Task: estimate the WC result for cubic ZrZn$_{2}$Ga (Fm$\bar{3}$m).
Answer: density of states within about 0.2 eV of the Fermi energy 0.583 states/eV per atom and mean carrier speed at the Fermi energy 6.250 10⁵ m/s

Q: What does DFT (r2SCAN) give for cubic Li$_{3}$PO$_{4}$ (P$\bar{4}$3m)?
A: The computed energy band gap is 5.99 eV.
Experimentally, Li3PO4 (Pnma) has an optical gap of 8.16 eV (single crystal, 293 K, optical absorption edge at K = 100 cm-1).